DFT results

Within optB86b-vdW, TaNb2SbO10 in Pm, No. 6 (remark: doubtful: it includes the strain energy of another functional's geometry) is found to have a formation energy per atom of -2.52 eV/atom. GeGa2Te4 in R-3m, No. 166 (fixed GeSc2Te4 cell) was studied in DFT (LDA), where its average DOS within approximately ±0.2 eV of the Fermi level equals 0.597 states/eV per atom. Within DFT (r2SCAN), SiGe5P8 in Cc, No. 9 is found to have a mean atomic volume of 21.7 A^3/atom. Within rev-vdW-DF2, SnZrReSe6 in P3m1, No. 156 is found to have a formation energy per atom of -0.52 eV/atom. WMoSe4 in P-6m2, No. 187 (-1% isotropic strain within the (0001) plane) was studied in GLLB-SC, where its calculated band gap E_g equals 1.44 eV. When Mo0.5W0.5Se2 (monolayer, P63/mmc) is measured, the optical gap is 1.57 eV (monolayer, 300 K, photoluminescence). Within hybrid DFT (HSE06), an isolated sheet of V2O5 (vanadium pentoxide) (+3% uniaxial strain along the shortest lattice vector) is found to have a VBM depth below vacuum of 9.83 eV. Within DFT (r2SCAN), Ti in Im-3m is found to have an average DOS within approximately ±0.2 eV of the Fermi level of 2.215 states/eV per atom and a mean Fermi speed of 3.026 10⁵ m/s. Within DFT (LDA), Cd2SSe in P3m1, No. 156 is found to have a mean atomic volume of 26.0 A^3/atom. Within SCAN, TiTaRuAl in P4mm (remark: doubtful: it includes the strain energy of another functional's geometry) is found to have a formation energy per atom of -0.39 eV/atom. YTaO4 in P-4m2 was studied in DFT (PBEsol), where its mean atomic volume equals 11.2 A^3/atom. Measurements on YTaO4 (P2/c) find a volume of 12.25 Å³/atom (diffraction). Within rSCAN, a sheet of TiReS4 is found to have a vacuum work function of 6.00 eV. NaCuO in I4/mmm, No. 139 (-2.4% isotropic strain within the (001) plane) was studied in DFT (PBE), where its mean atomic volume equals 15.1 A^3/atom. In the lab, unstrained NaCuO (I4/mmm) shows a volume of 15.27 Å³/atom (diffraction). CrVS4 in P-6m2, No. 187 (+1.5% isotropic strain within the (0001) plane) was studied in PBE+D3(BJ), where its unit cell dimension a equals 3.120 angstrom, its lattice parameter c equals 11.61 angstrom, its density equals 3.922 g/cm³, its average nearest-neighbor distance ⟨d_NN⟩ equals 2.322 angstrom, its shortest V nearest-neighbour distance equals 2.339 angstrom and its longest V bond length in the first coordination shell equals 2.339 angstrom. Co2NiCu in P-6m2, No. 187 was studied in DFT (PBE), where its unit cell dimension a equals 2.498 angstrom, its lattice parameter c equals 8.271 angstrom, its density equals 8.922 g/cm³ and its average nearest-neighbor distance ⟨d_NN⟩ equals 2.477 angstrom. Within DFT (PBE), ScBiO3 in Cm is found to have a mean atomic volume of 14.5 A^3/atom. Experimentally, ScBiO3 (C2) has a volume of 13.73 Å³/atom (diffraction). Ni5Pd in P-3m1 was studied in EAM (force field), where its elastic modulus C44 equals 47.51 GPa, its ν_H equals 0.318, its polycrystalline longitudinal sound velocity equals 4.967 km/s, its transverse elastic wave velocity in the polycrystal equals 2.568 km/s and its Debye temperature Θ_D from the average sound velocity equals 376.4 K. Within DFT (r2SCAN), B2 AgY (remark: without LO-TO splitting) is found to have a highest Γ-point phonon frequency of 122 cm⁻¹. CaGe2O5 in P-1 (-1.5% uniaxial strain along [010]) was studied in DFT (PBE), where its calculated lowest direct band-gap energy E_dir equals 2.447 eV. Within DFT (r2SCAN), tetragonal perovskite strontium hafnate is found to have an electron band mass of 0.64 m_0. Pd3Cu3Sn2 in R3m, No. 160 was studied in PET-OMat-S (machine-learned potential), where its lowest ω_opt(Γ) (< 0 if imaginary) equals 53.70 cm⁻¹. Ga2AlBN4 in Pm, No. 6 (-1% isotropic strain within the (001) plane) was studied in SevenNet-0 (machine-learned potential), where its elastic strain energy equals 2.626 meV/atom and its average in-plane stress (tensile positive) equals -4.330 GPa. Within PBE+D3(BJ), hcp cadmium is found to have an average DOS within approximately ±0.2 eV of the Fermi level of 0.242 states/eV per atom and a mean Fermi speed of 13.33 10⁵ m/s. SbTe in P63/mmc, No. 194 (NiAs-type starting geometry) was studied in DFT (PBEsol), where its formation energy per atom equals 0.06 eV/atom. ZrSn4S8Se2 in P3m1, No. 156 (+1.5% isotropic strain within the (0001) plane) was studied in PET-OMat-S+D3(BJ) (machine-learned potential), where its elastic strain energy equals 4.611 meV/atom and its average in-plane stress (tensile positive) equals 2.022 GPa. Li2FeS3 in C2/m, No. 12 was studied in DFT (PBEsol), where its mean atomic volume equals 14.8 A^3/atom. HfV2O6 in C222, No. 21 was studied in rev-vdW-DF2, where its magnetic moment equals 0.22 Bohr magnetons per atom. Within rVV10, Sc2Ge2Te5 in P-3m1 (-3% biaxial strain in the (0001) plane) is found to have a unit cell dimension a of 4.108 angstrom, a lattice parameter c of 17.63 angstrom, a density of 5.628 g/cm³, an average nearest-neighbor distance ⟨d_NN⟩ of 2.928 angstrom, a shortest Ge nearest-neighbour distance of 2.984 angstrom and a longest Ge bond length in the first coordination shell of 3.007 angstrom. Within SevenNet-0 (machine-learned potential), Sb2POCl in P4/nmm, No. 129 is found to have a formation energy per atom of -0.67 eV/atom. Cr2WMoN4 in P3m1, No. 156 (+2.4% biaxial strain in (0001), no Poisson relaxation) was studied in DFT (LDA), where its average DOS within approximately ±0.4 eV of the Fermi level equals 0.595 states/eV per atom, its elastic strain energy equals 27.75 meV/atom and its average in-plane stress (tensile positive) equals 19.75 GPa. TaSi3C2Ge2 in Cmm2, No. 35 was studied in DFT (r2SCAN), where its mean atomic volume equals 15.6 A^3/atom. Hf2TiTaSi4 in Pmmm, No. 47 (under 12 GPa) was studied in DFT (r2SCAN), where its mean atomic volume equals 15.0 A^3/atom. Ac3Si in P63/mmc, No. 194 was studied in DFT (r2SCAN), where its unit cell dimension a equals 7.593 angstrom, its lattice parameter c equals 5.521 angstrom, its density equals 8.543 g/cm³ and its average nearest-neighbor distance ⟨d_NN⟩ equals 3.405 angstrom.